Calculated properties

LDA predicts that rhombohedral Cd3ZnSeTe3 (#160) has a volume of 30.4 Å^3/atom. PBEsol gives rhombohedral In2Al3Sb5 (#160) a volume of 31.2 Å^3/atom. r²SCAN gives orthorhombic K2TaNbO6 (#44) a volume of 12.8 Å^3/atom. PET-OMAD-S (machine-learned potential) gives tetragonal TaNbCo4Al6 (#139) (-0.5% biaxial strain in the (100) plane) a volume of 12.8 Å^3/atom. MACE-MPA-0 (machine-learned potential) gives wurtzite InP (P63mc) (+1.5% uniaxial strain along [1-100]) a volume of 26.8 Å^3/atom. Measurements on unstrained InP (F-43m) find a volume of 25.03 Å³/atom (diffraction). PBEsol predicts that tetragonal NbAuAl2 (#123) (-1% biaxial strain in the (100) plane) has a volume of 15.7 Å^3/atom. rVV10 gives WOCl4 (I4) (-0.5% biaxial strain in the (001) plane) a volume of 22.9 Å^3/atom. In the lab, unstrained WOCl4 (I4) shows a volume of 23.94 Å³/atom (diffraction). TM gives rhombohedral SrS (strontium sulfide) (#160) a volume of 27.4 Å^3/atom. When SrS (Fm-3m) is measured, the volume is 27.27 Å³/atom (diffraction). PET-MAD-S 1.6 (machine-learned potential) predicts that Ti2AgCu (P4mm) has a volume of 15.6 Å^3/atom. LDA predicts that Al4NAs2Bi (I-4) has a volume of 20.0 Å^3/atom. SevenNet-l3i5 (machine-learned potential) predicts that NbCoNiAl (F-43m) (at 6 GPa) has a volume of 12.9 Å^3/atom. PET-OMat-S (machine-learned potential) gives Rh2Pd3 (I4/mmm) a volume of 14.8 Å^3/atom. vdW-DF predicts that La4RuIr (Cmmm) has a volume of 34.4 Å^3/atom. AM05 predicts that trigonal Mg5ZnS2Te4 (#156) (+1.2% biaxial strain in the (0001) plane) has a volume of 30.0 Å^3/atom. PBEsol predicts that tetragonal TaVCr4Ga2 (#139) (remark: doubtful) has a volume of 13.0 Å^3/atom. PBEsol gives tetragonal RbMgBi (#129) (-1.5% biaxial strain in the (110) plane) a volume of 34.3 Å^3/atom.